[r2SCAN] Y2Co2IrB6 (Cmmm, orthorhombic): E_f = -0.6 eV/atom
[r2SCAN] FePt3 (I4/mmm, tetragonal): E_f = -0.2 eV/atom; vs experiment: FePt3 (Pm-3m): formation enthalpy -82.78 kJ/mol (high-temperature direct synthesis calorimetry)
[r2SCAN] Ac2MgO4 (I4/mmm, tetragonal): E_f = -3.4 eV/atom
[PBE] CaMgPt2As2 (P63/mmc): E_f = -0.8 eV/atom
[r2SCAN] YPt2As (Pnma, orthorhombic): E_f = -1.1 eV/atom
[r²SCAN+U] NiMn2F6 (P2/m, monoclinic): E_f = -2.7 eV/atom
[r2SCAN] GdN (Fm-3m, cubic): E_f = -1.8 eV/atom; vs experiment: formation enthalpy -331 kJ/mol (rock salt)
[r2SCAN] ThTi2N4 (Cmmm, orthorhombic): E_f = -1.6 eV/atom